SCAN gives LaYNi2Au (Amm2) (1 + 1 superlattice) a density of states within about 0.4 eV of the Fermi level of 0.723 states/eV per atom.

PBEsol predicts that IrRh2Al3 (P4/mmm) has a density of states within about 0.4 eV of the Fermi level of 0.327 states/eV per atom, a shear modulus (Hill average) of 113.2 GPa, a Young's modulus (Hill average) of 290.7 GPa, an elastic constant C11 of 354.0 GPa, an elastic constant C12 of 157.3 GPa and an elastic constant C13 of 161.4 GPa.

sX-LDA gives body-centered cubic Ag a volume of 17.5 Å³/atom. In experiments on Ag (Fm-3m), the volume is 17.06 Å³/atom (diffraction).

PBEsol gives BaPdRuSi2 (I-4m2) a density of states within about 0.4 eV of the Fermi level of 0.379 states/eV per atom.

HSE06 gives cubic KTaO3 a density of 7.020 g/cm³, a lattice constant a of 3.987 Å and a mean distance from Ta to its 6 nearest neighbours of 1.994 Å. When it is measured, the density is 7.015 g/cm³ (cubic, single crystal) and a = 3.99 Å (cubic perovskite).

PBEsol+DMFT predicts that NbFeCo4 (F-43m) has a largest lasting moment of a d shell in the paramagnet of 2.380 μB and a largest instantaneous moment of a d shell of 2.656 μB.

GFN1-xTB (tight binding) gives NbSeS (P3m1) (m/n superlattice, m = 3, n = 3) a density of states within about 0.4 eV of the Fermi level of 1.090 states/eV per atom.

PBEsol predicts that Ba2SrBi2 (P-3m1) has a volume of 43.0 Å³/atom.

PBEsol predicts that A15 Mo3Si (Pm-3n) has an energy of formation of -0.37 eV/atom. In the lab, it shows a formation enthalpy of -118.4 kJ/mol (298 K, thermochemical tables).

r²SCAN predicts that Zn2TeSe (I-42d) has an energy of formation of -0.69 eV/atom.

PBEsol predicts that Cu6InSn (P4/nmm) (m/n superlattice, m = 2, n = 2) has a volume of 13.7 Å³/atom.

r²SCAN predicts that Cs2PdBi2 (Cmcm) has a volume of 41.9 Å³/atom.

MS-PBEl gives Pt10CdIn (Cmmm) (1 + 1 superlattice) (remark: doubtful: it includes the strain energy of another functional's geometry) an energy of formation of -0.17 eV/atom.

PET-OMAD-S (machine-learned potential) gives Ca6S5 (C2/m) a shear modulus (Hill average) of 35.90 GPa, a Young's modulus (Hill average) of 87.18 GPa, a Poisson's ratio (Hill average) of 0.214, a longitudinal speed of sound in a polycrystal of 6.248 km/s, a transverse speed of sound in a polycrystal of 3.769 km/s and an elastic Debye temperature of 430.5 K.

r2SCAN+D3(BJ) predicts that NbWS4 (R-3m) (m/n superlattice, m = 2, n = 2) has a density of 5.936 g/cm³, a mean distance to the nearest neighbour of 2.442 Å, a lattice constant a of 3.291 Å, a lattice constant c of 72.48 Å, a mean distance from Nb to its 6 nearest neighbours of 2.458 Å and a mean distance from W to its 6 nearest neighbours of 2.426 Å.

r²SCAN gives A15 Ti3Pd a calculated band gap of 0.00 eV.

r2SCAN+D3(BJ)-ATM predicts that Au2InSn (P-6m2) (m/n superlattice, m = 3, n = 3) has a volume of 22.3 Å³/atom.

r²SCAN gives La2ZrTiSiGe (P222) (m/n superlattice, m = 2, n = 2) an energy of formation of -0.67 eV/atom.

HSE06 gives La2Y2GePTe2 (Cmmm) (1 + 1 superlattice) an energy of formation of -1.50 eV/atom.

r²SCAN gives ScGaInAlN4 (P1) (m/n superlattice, m = 2, n = 2) a reflectance at 589 nm of 18.52 %, a refractive index at 589 nm of 2.511, an extinction coefficient at 589 nm of 0.000, a refractive index at 193 nm of 2.379 and an extinction coefficient at 193 nm of 1.663.

DD-RSH-CAM gives KScO2 (P63/mmc) a calculated band gap of 7.21 eV.

PBEsol gives CoFeAl4 (P4/mmm) a volume of 12.5 Å³/atom.

PET-OMat-S (machine-learned potential) gives MoCo3Pt4 (I4/mmm) a volume of 13.9 Å³/atom.

PBEsol+DMFT gives TaFe2Ni2Zn (Imm2) (1 + 1 superlattice) a largest lasting moment of a d shell in the paramagnet of 0.823 μB, a largest instantaneous moment of a d shell of 1.924 μB and a mass enhancement of the quasiparticles of 1.826.